Computed values

We ran r2SCAN+rVV10 on Fr2PdS2 in #71 and found that its hole mass (along b) is 0.93 m_e, its hole mass (along a) is 1.1 m_e and its hole mass (along c) is 1.3 m_e.
When CaAg2Zn10 in #69 is calculated with DFT-r2SCAN (remark: metallic, and in good metals electrons carry most of the heat), the bulk over shear modulus is 2.72, the longitudinal sound speed is 4.14 km/s, the transverse sound speed is 2.05 km/s, the mean sound speed is 2.31 km/s, the Debye temperature is 271 K and the minimum lattice thermal conductivity is 0.72 W/(m K).
We ran DFT-r2SCAN on Ca2Au2Zn15 in #166 and found that its elastic constant (C11) is 147 GPa, its elastic constant (C12) is 56.6 GPa, its elastic constant (C13) is 48.8 GPa, its elastic constant (C33) is 156 GPa, its elastic constant (C44) is 30.8 GPa and its elastic constant (C14) is 0.2 GPa.
When Cs2CrI4 in #139 is calculated with r2SCAN+U+rVV10, the magnetisation is 0.15 T and the spin polarisation at Fermi level is 100 %.
When calcite-type NiCO3 is calculated with r2SCAN+U, the mean spins with what they induce (Ni) is 2 μB.
When Rb2Cr3As3 (P-6m2) is measured, the band gap is 0 eV (a metal, no gap). We ran DFT-HSE06 on Rb2Cr3As3 in #38 and found that its calculated band gap is 0.00 eV.
In the lab, RbHoS2 (R-3m) shows a volume of 26.87 Å³/atom (293 K, diffraction). When RbHoS2 in #166 is calculated with r2SCAN+rVV10, the volume is 26.6 Å³/atom.
When KLi2PS4 in I-42m is calculated with DFT-r2SCAN, the quadrupole coupling size (Li) is 0.133 MHz, the highest NQR line (Li) is 0.067 MHz, the field gradient Vzz (P) is 0.054 ×10²¹ V/m², the field gradient's asymmetry (P) is 0.00, the field gradient Vzz (S) is 19.6 ×10²¹ V/m² and the field gradient's asymmetry (S) is 0.12.
We ran r2SCAN+rVV10 on C4H3NO4S4 in #14 and found that its calculated least direct gap is 1.64 eV.
We ran r2SCAN+rVV10 on Pa2Se4Cl in #46 and found that its calculated band gap is 0.00 eV.
We ran DFT-r2SCAN on LaGeSi in I-4m2 and found that its energy of formation is -0.71 eV/atom.
When Ca2IrAuN in #123 is calculated with DFT-r2SCAN, the volume is 19.1 Å³/atom.
We ran DFT-r2SCAN on MoFeCo6 in #123 and found that its wavelength (dip in reflectance) is 420 nm and its reflectance (dip in reflectance) is 63 %.
When Cd2CoBr6 in #162 is calculated with r2SCAN+U+rVV10, the mean Bader basin volume (Cd) is 16.8 Å³, the mean Bader basin volume (Co) is 11.7 Å³ and the mean Bader basin volume (Br) is 33.6 Å³.
We ran r2SCAN+rVV10 on Na2PbTcCl8 in P2/m and found that its mean electron mass is 34.00 m_e.
When SrRh2Zn2 in #139 is calculated with DFT-r2SCAN, the plasma frequency is 3.94 eV, the rms Fermi velocity is 5.16 ×10⁵ m/s, the resistivity times mean free path is 17.4 ×10⁻¹⁶ Ω m², the lowest plasma frequency is 3.32 eV, the highest plasma frequency is 4.95 eV and the resistivity times mean free path along best axis is 10.5 ×10⁻¹⁶ Ω m².